Task: estimate the DFT (LDA) result for Sn₂GeSi₃N₈ [Pm].
Answer: calculated Eg 2.09 eV

Task: estimate the DFT (LDA) result for CdHgTe₂ [P4/mmm].
Answer: calculated Eg 0.00 eV

Task: estimate the HSE06@PBE result for a freestanding sheet of Bi₂SSeTe [R3m] (3 layers).
Answer: calculated Eg 0.48 eV

Q: What does PBE0@PBE give for the (010) surface plane of BaSeS [Cc] (9.9 Å film)?
A: The calculated Eg is 2.95 eV.

Task: estimate the SCAN result for Li₂CdCl₄ [Fd3̄m].
Answer: calculated Eg 4.30 eV

Q: What does DFT-PBEsol give for a sheet of 2H-WTe2 [P63/mmc] (4 layers)?
A: The calculated Eg is 0.82 eV.
When WTe2 (1T' monolayer, Pmn21) is measured, the band gap is 0.06 eV (monolayer, film, doped, ARPES).

Task: estimate the hybrid DFT (HSE06) result for a freestanding sheet of Si₃H.
Answer: calculated Eg 1.79 eV

Q: What does PBE+D3(BJ) give for a (112̄0) thin film of LiGaS₂ (about 8 Å thick (on the ordered crystal's own axes), with Se for the outermost S)?
A: The calculated Eg is 2.00 eV.

Task: estimate the DFT (r2SCAN) result for Si₂SnGe [Cm].
Answer: calculated Eg 0.51 eV

Task: estimate the DFT-PBEsol result for the (001) surface of RbFeS2 [C2/c] (7.2 Å film) (remark: doubtful: the gap is so narrow that the bands may be crossed or inverted).
Answer: calculated Eg 0.02 eV

Q: What does HSE06@PBE give for the (010) surface plane of GaAl₂PAs₂ [Imm2] (18.0 Å film)?
A: The calculated Eg is 1.69 eV.

Task: estimate the HSE06@PBE result for the (112̄0) surface plane of CdZnTe₂ [P3m1] (4.5 Å film).
Answer: calculated Eg 3.12 eV

Q: What does GW (G0W0 from PBE) give for zinc-blende AlP [F4̄3m]?
A: The calculated Eg is 2.24 eV.
Experimentally, AlP (F-43m) has a band gap of 2.4 eV (cubic, 298 K).

Task: estimate the HSE06@PBE result for the (010) surface plane of orthorhombic CaH₂ (7.1 Å film).
Answer: calculated Eg 4.28 eV

Q: What does DFT-PBEsol give for the (112̄0) surface plane of Ge₂SbAuTe₅ [P3m1] (4.2 Å film)?
A: The calculated Eg is 0.41 eV.

Q: What does DFT-PBE give for RbKBrI [P4/mmm]?
A: The calculated Eg is 3.99 eV.